At the PET-OMat-S+D3(BJ) (machine-learned potential) level, KH2PO3S in Cm (+2% biaxial strain in the (100) plane) shows a volume of 14.4 Å³ per atom. When unstrained KH2PO3S (Cm) is measured, the volume is 14.40 Å³/atom (293 K, diffraction).

According to PBE+D3(BJ), GaSbBr in P-3m1 (on the lattice of GaSbI) has a density of states within about 0.2 eV of the Fermi level of 0.451 states/eV per atom.

According to rigid-ion Morse (force field), α-AlLiO<sub>2</sub> ((0001) biaxial strain, ε = -1%) (remark: without LO-TO splitting) has a highest zone-center phonon of 860 cm⁻¹.

According to DFT-r2SCAN, SnSiO4 in P2 (+2.4% biaxial strain in the (010) plane) has a computed smallest direct gap of 2.727 eV.

According to DFT-PBEsol, ordered In<sub>0.4</sub>Al<sub>0.6</sub>As<sub>0.8</sub>Sb<sub>0.2</sub> in R3m, rhombohedral ([11-20] axis strained uniaxially by +1.6%) has an energy relative to the unstrained cell of 1.688 meV/atom and a uniaxial stress, positive in tension of 1.291 GPa.

According to MACE-MPA-0 (machine-learned potential), NbTiN<sub>2</sub> in Imma, orthorhombic has a formation energy of -1.37 eV per atom.

According to DFT-r2SCAN, MnNaKO<sub>2</sub> in Cccm, orthorhombic has a magnetic moment of 0.00 μB per atom.

At the DFT-PBEsol level, B2 AlSc (+4.5% (111) biaxial strain, out-of-plane dimension fixed) shows a density of states within about 0.2 eV of the Fermi level of 0.484 states/eV per atom, a mean Fermi velocity of 4.466 10⁵ m/s, an energy relative to the unstrained cell of 46.49 meV/atom and a mean in-plane stress, positive in tension of 8.084 GPa.